DFT results

1. orthorhombic Cr2O8SbZr (Cmmm): r2SCAN+U shortest Cr–O bond length 1.95 angstrom, shortest Sb–O bond length 1.98 angstrom, shortest Zr–O bond length 2.07 angstrom
2. orthorhombic zinc tin oxide Zn3Sn2O7 (Cmc2_1): r2SCAN shifted to the HSE06 gap direct-transition absorption onset at α = 1 × 10⁴ cm⁻¹ 3.35 eV, calculated onset–gap separation (E_onset − E_gap) 0.35 eV, direct-transition absorption onset at α = 10 × 10⁴ cm⁻¹ 4.24 eV, direct absorption coefficient at 589 nm 0.00 per μm, ideal solar cell efficiency for a 0.5 μm thick absorber with direct absorption only 1.9 %
3. HfTiO4 (I-4m2): r²SCAN pressure coefficient of the band gap dE_g/dP 4.2 meV/GPa, calculated volumetric deformation potential of the energy gap -0.81 eV, calculated direct band gap deformation potential ∂E_g,dir/∂ln V -2.48 eV, modulus of hydrostatic compression 192 GPa [experiment: HfTiO4 (columbite-type (alpha-PbO2), disordered cations, Pbcn): bulk modulus = 147 GPa (ceramic, 300 K, high-pressure x-ray diffraction)]
4. monoclinic C14H8I2N4 (P2_1/c): r2SCAN+rVV10 cell volume per atom 13.4 Å³/atom
5. C2H6N2O (P212121): r2SCAN+rVV10 number of electrons in occupied 2p states per C atom 2.6, carbon 2p band centre (filled states only, valence band top at zero) -5.25 eV, number of electrons in occupied 1s states per H atom 0.5, hydrogen 1s band centre (filled states only, valence band top at zero) -6.19 eV, number of electrons in occupied 2p states per O atom 4.5, oxygen 2p band centre (filled states only, valence band top at zero) -4.44 eV
6. tetragonal barium copper oxide Ba2CuO4 (I4/mmm): r²SCAN (remark: metallic, and in good metals electrons carry most of the heat) PBEsol Wiedemann-Franz electronic thermal conductivity κ_el at 300 K 9.6 W/m-K, Pugh's ratio B/G 2.09, longitudinal speed of sound 5.02 km/s, speed of sound (transverse waves) 2.72 km/s, average acoustic velocity 3.03 km/s, θ_D 367 K, glass limit of κ_lat 0.96 W/m-K
7. RbYGeSe3 (P21/m): r2SCAN+rVV10 number of electrons in occupied 4p states per Se atom 4.7, selenium 4p band centre (filled states only, valence band top at zero) -2.18 eV
8. rhombohedral chromium iron silicide Cr3Fe2Si2 (R3m): r²SCAN volume magnetization μ_0M 0.34 T, Fermi-level spin polarization 72 %
9. NiCoTe4 (C2/m): r2SCAN+rVV10 46 component of the elastic stiffness tensor in Voigt notation -4.1 GPa
10. orthorhombic CmCoH4 (Cmcm): r2SCAN shifted to the HSE06 gap calculated onset–gap separation (E_onset − E_gap) 0.40 eV, direct-transition absorption onset at α = 10 × 10⁴ cm⁻¹ 2.37 eV, direct absorption coefficient at 589 nm 3.9 per μm, ideal solar cell efficiency for a 0.5 μm thick absorber with direct absorption only 20.6 %
11. strontium-intercalated graphite (C6Sr): r²SCAN G-modulus 97.4 GPa, tensile modulus 239 GPa, lateral contraction ratio ν 0.23, D_calc 3.33 g cm⁻³, modulus of hydrostatic compression 92.3 GPa, universal elastic anisotropy (A_U) 17
12. tetragonal Ti-Mo-Rh compound Ti2MoRh9 (P4/mmm): r²SCAN L* value 86, CIELAB red-green coordinate a* 1, CIELAB b* -4, C* (CIELAB color) 4